Calculated properties

r2SCAN, of the electrons alone, at long wavelengths run on CaSc2O4 [Pnma] finished: birefringence = 0.074, refractive index = 2.053
isotropic Eliashberg theory in PBEsol run on ThSi2-type YSi2 [I41/amd] finished: superconducting temperature by isotropic Eliashberg theory = 3.9 K
DFT (r2SCAN) run on Fe5GaAl2 [I4/mmm] finished: density = 6.67 g/cm³, cohesive energy = 4.28 eV/atom
hybrid DFT (HSE06) run on sillenite Bi12SiO20 finished: electronic permittivity = 5.23, lowest optical vibration at Γ = 34 cm⁻¹, highest vibration at Γ, with the longitudinal shift = 853 cm⁻¹; vs lab value: electronic permittivity = 5.7 (long-wavelength limit of the refractive index squared)
DFT-PBEsol run on Ac3Bi2Te [Immm] finished: volume = 38.2 Å³/atom
PBE0 run on Ca2Hf7O16 [R-3] finished: static permittivity = 17.8
HSE06, on the structure from r2SCAN+rVV10, of the electrons alone, at long wavelengths run on Rb2Sb4S7 [P-1] finished: birefringence in HSE06 = 0.498, refractive index in HSE06 = 2.379
r2SCAN+rVV10 run on AgHg2GaTe4 [I-42m] finished: volume = 32.4 Å³/atom
Boltzmann equation in r2SCAN run on Hg2BeTe3 [Cc], temperature: 300 finished: mean lattice thermal conductivity at 300 K by the Boltzmann equation in r2SCAN = 0.78 W/(m K), lattice thermal conductivity in r2SCAN at 300 K in the worst direction = 0.70 W/(m K), ratio of the best direction's lattice thermal conductivity to the worst's at 300 K by the Boltzmann equation in r2SCAN = 1.26, mean width of the phonons, as a share of their frequency, at 300 K by the Boltzmann equation in r2SCAN = 4.80 %, share of the lattice thermal conductivity that is tunnelling between modes at 300 K by the Boltzmann equation in r2SCAN = 11.96 %
r2SCAN+rVV10 run on Tl2TeI6 [P21/c] finished: theoretical Kane energy of the transition across the least direct gap = 0.60 eV, theoretical height of the onset of absorption above the band gap = 0.15 eV
r2SCAN+rVV10 run on NdTeF [P4/nmm] finished: Fröhlich coupling α of the electrons = 0.97, binding of the electrons' large polaron = 30.1 meV, mass of the electrons' large polaron = 0.441 mₑ, Fröhlich coupling α of the holes = 1.14, binding of the holes' large polaron = 35.8 meV, mass of the holes' large polaron = 0.572 mₑ
DFT (r2SCAN) run on ZrSnO3 [R3m] finished: shear modulus = 47 GPa, Young's modulus = 126 GPa